Simulation summary

With DFT-LDA, we obtain for a sheet of TiSnS4 [P2/m] (2 layers) (remark: doubtful) a work function φ of 6.53 eV.
Calculations on the (010) surface of TiSi [Cmmm] (8.4 Å film) with DFT-LDA yield a work function φ of 3.89 eV.
Calculations on the NbPS (001) surface [Immm, #71] (6.0-Å-thick slab) with DFT (PBEsol) yield a work function φ of 5.01 eV.
With DFT (PBEsol), we obtain for the (001) surface of Pt3Au [C2/c] (9.1 Å film) a work function φ of 5.72 eV.
Calculations on the (110) face of Ru2Pt intermetallic [C2/m, #12] (7.8-Å-thick slab) with r2SCAN meta-GGA yield a work function φ of 4.63 eV.
With DFT-LDA, we obtain for the (101) face of rubidium iron arsenide RbFe2As2 [I4/mmm, #139] (10.7-Å-thick slab) a work function φ of 4.20 eV.
Calculations on the WGeSi (110) surface [I4mm, #107] (4.6-Å-thick slab) with rev-vdW-DF2 yield a work function φ of 4.77 eV.
With DFT (PBE), we obtain for a film with its surfaces parallel to the (0001) planes of titanium (roughly 14 angstroms thick) a work function φ of 4.39 eV.
Calculations on a sheet of ZrSnTe4 with DFT-LDA yield a work function φ of 5.39 eV.
Calculations on the full-Heusler Ni2MnSn (110) surface (4.2-Å-thick slab) with DFT (PBEsol) yield a work function φ of 4.45 eV.
Calculations on the (11-20) surface of CeTiS2 [R-3m] (7.5 Å film) with DFT (PBEsol) yield a work function φ of 2.96 eV.
With RPBE+D3, we obtain for the (0001) surface of trigonal Te [P3121] (11.9 Å film) a work function φ of 5.39 eV. As measured, Te (trigonal, P3121) has a work function of 4.69 eV (ceramic, ultraviolet photoelectron spectroscopy).